{"compound": "cubic K₂SiF₆(110)", "system": "11.4 Å film", "observed": "bulk K2SiF6 (Fm-3m): optical gap 9.6 eV (powder, 7.3 K, exciton peak in synchrotron VUV luminescence excitation spectrum)", "method": "DFT (PBE)", "computed smallest valence-to-conduction band gap at the same k-point [eV]": 6.937}
{"compound": "MgO(110)", "system": "22.3 Å film", "observed": "bulk MgO (Fm-3m): band gap 7.8 eV (direct)", "method": "DFT (PBEsol)", "computed smallest valence-to-conduction band gap at the same k-point [eV]": 2.205}
{"compound": "SnGeBi₄Te₈", "space_group": "No. 12", "system": "ultrathin sheet, 1 layer", "method": "HSE06@PBE", "computed smallest valence-to-conduction band gap at the same k-point [eV]": 1.290}
{"compound": "antifluorite Li₂Te(111)", "space_group": "No. 225", "system": "7.4 Å film", "method": "PBE+D3(BJ)+SOC", "computed smallest valence-to-conduction band gap at the same k-point [eV]": 2.837}
{"compound": "KYF₄", "system": "slab cut parallel to the (11-20) plane, about 8 Å thick (on the ordered crystal's own axes), with Cs for the outermost K", "method": "DFT (LDA)", "computed smallest valence-to-conduction band gap at the same k-point [eV]": 6.343}
{"compound": "2H-WTe₂", "system": "ultrathin sheet, 4 layers", "method": "HSE06@PBE", "remark": "doubtful: the step to a band edge, which was taken from another method's bands, may not hold here", "computed smallest valence-to-conduction band gap at the same k-point [eV]": 1.467}
{"compound": "alpha-Al2O3", "space_group": "R-3c", "system": "(0001) surface, 6.5 Å film", "observed": "bulk Al2O3 (sapphire, R-3c): band gap 9.0 eV (300 K)", "method": "HSE06@PBE", "computed smallest valence-to-conduction band gap at the same k-point [eV]": 6.871}
{"compound": "MgTe(110)", "space_group": "No. 225", "system": "12.5 Å film", "observed": "bulk MgTe (zincblende, F-43m): band gap 3.4 eV (direct, low temperature)", "method": "PBE0@PBE", "computed smallest valence-to-conduction band gap at the same k-point [eV]": 1.957}